Computed values

Sn substituting for Al in NaAlSi in P4/nmm (1 in 8) was studied in r²SCAN, where its electronic DOS in a window of about ±0.4 eV centered on the Fermi energy equals 0.121 states/eV per atom.
Mg incorporated on the In sublattice (Mg_In) in CuAu-I ordered In₀.₅Ga₀.₅As (1 of 8 replaced) was studied in PBE+D3(BJ), where its calculated highest occupied to lowest unoccupied eigenvalue gap equals 0.000 eV.
Within GGA-PBEsol, neutral Ru on the Re site (Ru_Re) in intermetallic ReRu in R3̄m (supercell of 32 atoms, under rhenium-rich conditions) is found to have an E_form of -0.02 eV.
Within GGA-PBE, the TaTiCN (112̄0) surface in R3m (9.2-Å-thick slab) is found to have an E_vac − EF of 3.62 eV.
Within GGA-PBE, the CuAl2-type NiTa₂ (101) surface (7.7-Å-thick slab) is found to have a surface energy γ of 2.73 J/m^2.
The neutral H interstitial (Hᵢ) in ordered Ge₀.₂₅Si₀.₇₅ in P3m1 (48-atom host supercell) was studied in LDA (remark: doubtful), where its net magnetic moment of the simulation cell (spin only) equals 0.002 μ_B and its largest local magnetic moment (spin contribution) equals 0.000 μ_B.
A (100)-oriented surface of yttrium rhodium germanide (YRh₂Ge₂) in I4/mmm (6.1-Å-thick slab) was studied in r²SCAN, where its electronic DOS in a window of about ±0.2 eV centered on the Fermi energy equals 0.548 states/eV per atom.
Within GGA-PBEsol, cadmium mercury zinc sulfide (CdHgZn₂S₄) in P3m1 (remark: without LO-TO splitting) is found to have an ω_max(Γ) of 333 cm^-1.
Ga₂Al₂PAs₂Sb in Cm was studied in MS2 (remark: doubtful: it includes the strain energy of another functional's geometry), where its mixing energy relative to Ga₄PAs₂Sb and Al₄PAs₂Sb in the Cm structure equals 12.78 meV atom⁻¹.
Within PBEsol+D3(BJ), Sn incorporated on the Al sublattice (Sn_Al) in aluminum thiophosphate in P4̄2c (1 of 4 replaced) is found to have a net magnetic moment of the simulation cell (spin only) of 0.976 μ_B and a largest local magnetic moment (spin contribution) of 0.153 μ_B.
Within MACE-MPA-0 (machine-learned potential), a neutral Y-on-Sc antisite (site 2 of 2) in Y2Sc3N5 in C2/m (30-atom cell, from the pure elements) is found to have an E_form of 0.52 eV.
the intermetallic YCu (110) surface in Pm3̄m (9.7-Å-thick slab) was studied in PW91 (remark: doubtful: it includes the strain energy of another functional's geometry), where its surface energy γ equals 1.26 J/m^2.
A neutral As-site vacancy (V_As) in a sheet of GeAsSe (24-atom cell, chemical potentials of the pure elements) was studied in GGA-PBEsol, where its E_form equals 1.55 eV.
Within PW91, ZrAsBr in P3m1 (remark: doubtful) is found to have a hole effective mass (harmonic mean over directions) of 1.105 mₑ.
A sheet of SiSSe in P3m1 (1 layer) was studied in optB86b-vdW (remark: doubtful), where its EA equals 5.12 eV.
the intermetallic PdAl₂ (311) surface in Fm3̄m (8.9-Å-thick slab) was studied in r²SCAN, where its E_vac − EF equals 4.36 eV.
Within r²SCAN, a neutral Se interstitial (Seᵢ) in ordered InSe₀.₇₅S₀.₂₅ in P3m1 (32-atom cell, chemical potentials of the pure elements) (remark: doubtful: it includes the strain energy of another functional's geometry) is found to have an E_form of 2.29 eV.
Within MACE-MPA-0 (machine-learned potential), intermetallic Co₃Pt₂Cu₃ in P4̄m2 is found to have a Voigt–Reuss–Hill shear modulus of 71.09 GPa, a Young's modulus (Voigt–Reuss–Hill average) of 187.6 GPa, a C11 of 222.3 GPa, a C12 of 144.6 GPa, a C13 of 146.5 GPa and a C33 of 241.2 GPa.
Within vdW-DF-cx, SnGe7 in P-43m is found to have an electronic DOS in a window of about ±0.4 eV centered on the Fermi energy of 0.053 states/eV per atom.
Within PBE+D3(BJ), the neutral F interstitial (Fᵢ) in SmSI-type hafnium nitride chloride (24-atom host supercell) is found to have a greatest distance moved by any host atom of 1.357 Å.
Within r²SCAN, the (110) surface of AlN in F-43m (6.2 Å film) is found to have an EA of 2.90 eV. When AlN (wurtzite, P63mc) is measured, the electron affinity is 1.9 eV (298 K).
intermetallic Co₂Ni₃Cu₂ in R3m was studied in EAM (force field), where its bulk elastic modulus equals 155 GPa.
the zinc-blende indium phosphide (110) surface (18.7-Å-thick slab) was studied in r²SCAN, where its EA equals 4.05 eV. Experimentally, it has an electron affinity of 4.4 eV ((110) face, derived from the photoelectric threshold).
Within WC, Zr₈CN₇ in Fm3̄m (remark: doubtful: it includes the strain energy of another functional's geometry) is found to have a mixing energy relative to ZrN and ZrC in the Fm3̄m structure of -12.71 meV atom⁻¹.